Calculated properties

PBE predicts that m-HfO₂ (uniaxial strain ε = -1% along [010]) has a volume of 11.8 Å³/atom. When unstrained HfO2 (P21/c) is measured, the volume is 11.53 Å³/atom (diffraction).